Computed values

LiK2BiBr6 in R3, No. 146 was studied in DFT-PBEsol (remark: without LO-TO splitting), where its top optical phonon equals 199 cm-1.
Within DFT (r2SCAN), calcium fluoride (CaF2) in Fm-3m, No. 225 (uniaxial strain ∥ [110]: +1.5%) (remark: without LO-TO splitting) is found to have a top optical phonon of 329 cm-1. Experiment gives unstrained CaF2 (fluorite, Fm-3m) a highest zone-centre phonon of 320 cm⁻¹ (Raman spectroscopy).
VFe in Pm-3m, No. 221 was studied in DFT (LDA) (remark: without LO-TO splitting), where its top optical phonon equals 196 cm-1.
Within r2SCAN+D3(BJ), Ti2Sn3S10 in P-3m1, No. 164 (same cell size and shape as Hf2Sn3S10) (remark: without LO-TO splitting) is found to have a top optical phonon of 364 cm-1.
Within r2SCAN+D3(BJ)-ATM, FrCs3Br4 in Cmmm, No. 65 (-2.25% isotropic strain within the (010) plane) (remark: without LO-TO splitting) is found to have a top optical phonon of 93 cm-1.
Within PET-OMat-S (machine-learned potential), Ni7Al in I4/mmm, No. 139 (-1.5% isotropic strain within the (100) plane) (remark: without LO-TO splitting) is found to have a top optical phonon of 341 cm-1.
TaNbCo3Cu in R3m, No. 160 ((0001) plane strained biaxially by +3%, remaining dimensions unchanged) was studied in DFT (r2SCAN) (remark: without LO-TO splitting), where its top optical phonon equals 357 cm-1.
KIrS2 in P6_3/mmc, No. 194 was studied in DFT-PBEsol (remark: without LO-TO splitting), where its top optical phonon equals 349 cm-1.
In2AlGaP2Sb2 in Cm (-2.4% biaxial strain in the (010) plane, other dimensions held) was studied in DFT-PBEsol (remark: without LO-TO splitting), where its top optical phonon equals 397 cm-1.
Within DFT-PBEsol, Cd6STe5 in C222, No. 21 (remark: without LO-TO splitting) is found to have a top optical phonon of 248 cm-1.
Within DFT (r2SCAN), Mg2Cd2HgTe5 in R3m, No. 160 ((0001) plane strained biaxially by -3.6%, remaining dimensions unchanged) (remark: without LO-TO splitting) is found to have a top optical phonon of 299 cm-1.
Within r2SCAN+D3(BJ), AlSeCl7 in P1 (at 2 GPa) (remark: without LO-TO splitting) is found to have a top optical phonon of 546 cm-1.
Within rVV10, krypton (Kr) in P6_3/mmc, No. 194 (P = 3 GPa) (remark: without LO-TO splitting) is found to have a top optical phonon of 113 cm-1.
Within DFT-PBEsol, CsRbH2Se2 in Pm, No. 6 (remark: without LO-TO splitting) is found to have a top optical phonon of 2286 cm-1.
Within PET-OMat-S+D3(BJ) (machine-learned potential), niobium diarsenide (NbAs2) in C2/m, No. 12 (+1% isotropic strain within the (001) plane) (remark: without LO-TO splitting) is found to have a top optical phonon of 272 cm-1. In the lab, unstrained NbAs2 (monoclinic, C2/m) shows a highest zone-centre phonon of 300 cm⁻¹ (single crystal, 10 K, polarized Raman scattering).
K2NaYI6 in R3, No. 146 was studied in DFT-PBEsol (remark: without LO-TO splitting), where its top optical phonon equals 161 cm-1.
Within DFT (r2SCAN), Heusler TiCu2Al ((110) plane strained biaxially by +2%, remaining dimensions unchanged) (remark: without LO-TO splitting) is found to have a top optical phonon of 288 cm-1.
Within SevenNet-l3i5 (machine-learned potential), SnMg3SeTe3 in Pmm2 (remark: without LO-TO splitting) is found to have a top optical phonon of 231 cm-1.
Within DFT-PBEsol, YZrInAl in P4mm, No. 99 (remark: without LO-TO splitting) is found to have a top optical phonon of 239 cm-1.
RbAlSbH in P3m1, No. 156 was studied in SevenNet-0+D3(BJ) (machine-learned potential) (remark: without LO-TO splitting), where its top optical phonon equals 1566 cm-1.
Within DFT (r2SCAN), Ti3CN2 in I4/mmm, No. 139 (remark: without LO-TO splitting) is found to have a top optical phonon of 633 cm-1.
Within HSE06+D3, Ga2PbBr6 in R3, No. 146 (-4.5% isotropic strain within the (0001) plane) (remark: without LO-TO splitting) is found to have a top optical phonon of 313 cm-1.
Within optB88-vdW, 1T-hafnium disulphide (P = 8 GPa) (remark: without LO-TO splitting) is found to have a top optical phonon of 370 cm-1. In the lab, HfS2 (1T, P-3m1) at ambient pressure shows a highest zone-centre phonon of 337.4 cm⁻¹ (single crystal, 300 K, Raman scattering).
1T-platinum diselenide (sheared by +0.75% between the [11-20] and [0001] axes) was studied in rVV10 (remark: without LO-TO splitting), where its top optical phonon equals 206 cm-1.